Simulation summary

formula & space group & case & method & remark & result & experiment \\
\hline
NiPtIr2Si4 & No. 6 & - & PET-OMat-S (machine-learned potential) & without LO-TO splitting & highest phonon wavenumber at q = 0 (without LO–TO splitting) 435 cm⁻¹ & - \\
NiAl2O4 & Fd-3m & +0.75% uniaxial strain along [110] & PBEsol & - & volume 9.4 A^3/atom & - \\
V6PtPd & Pm-3 & - & MACE-MPA-0 (machine-learned potential) & - & volume 13.8 A^3/atom & - \\
SnH & No. 131 & - & PET-OMAD-S (machine-learned potential) & doubtful: it relaxed to a cell whose proportions differ from the given one's by over 8% & volume 16.1 A^3/atom & - \\
MoNbSe4 & No. 187 & - & LDA & doubtful: it includes the strain energy of another functional's geometry & formation energy per atom -0.79 eV per atom & - \\
HfTi2BaO6 & No. 123 & - & PBE & - & density of states within about 0.2 eV of the Fermi energy 0.490 states/eV per atom; spin polarization ratio near the Fermi energy 3.94 %; largest local spin magnetic moment μ_spin 0.073 Bohr magnetons & - \\
InCdScO4 & No. 74 & under uniaxial strain of +3% in the [100] direction, other dimensions fixed & PBE & - & hole effective mass mh* harmonically averaged over directions 2.054 mₑ; strain energy Es 7.611 meV/atom; uniaxial normal stress (compression negative) 5.965 GPa & - \\
ReMo3S8 & No. 6 & -0.8% isotropic strain within the (001) plane & PBE+D3(BJ) & - & d_max from Mo to its first coordination shell 2.436 angstrom; strain component in the direction normal to (001) 0.554 % & - \\
FePdB2 & Amm2 & +1.2% biaxial strain in the (001) plane & PBE & - & density of states within about 0.2 eV of the Fermi energy 0.393 states/eV per atom; ⟨vF⟩ 3.550 10⁵ m/s; spin polarization ratio near the Fermi energy -16.93 %; largest local spin magnetic moment μ_spin 1.529 Bohr magnetons; strain energy Es 2.025 meV/atom; mean biaxial stress (tension positive) 2.969 GPa & - \\
NaKH2Se2 & No. 6 & - & PBE & - & density ρ 2.536 g/cc; average nearest-neighbor distance ⟨dNN⟩ 1.985 angstrom; lattice constant a 4.344 angstrom; cell length b 5.164 angstrom; c lattice constant 6.585 angstrom; ∠(a, c) of the conventional cell 100.2 ° & - \\
CaPbF4 & P4/mmm & - & WC & - & hole effective mass mh* harmonically averaged over directions 2.417 mₑ & - \\
gallium phosphate & No. 20 & ε_[010] = +0.8%, uniaxial & PBEsol & - & d_max from P to its first coordination shell 1.543 angstrom; average strain perpendicular to the loading direction -0.161 % & - \\
Cu2O & Pn-3m & +1.2% biaxial strain in the (110) plane & GW (G0W0 from LDA) & - & calculated Eg (direct) 1.330 eV & unstrained Cu2O (cuprite, Pn-3m): band gap 2.2 eV \\
rock-salt silver chloride & - & +0.5% isotropic strain within the (001) plane & LDA & - & calculated Eg (direct) 3.133 eV & unstrained AgCl (Fm-3m): smallest direct gap 5.1 eV (roughly, at an unstated temperature, from the absorption edge) \\
InScO3 & No. 161 & under biaxial strain of +2.4% in the (0001) plane, other dimensions fixed & PBEsol & doubtful & strain energy Es 18.06 meV/atom & - \\
GaAg2Li & No. 225 & - & PBEsol & - & volume 15.2 A^3/atom & - \\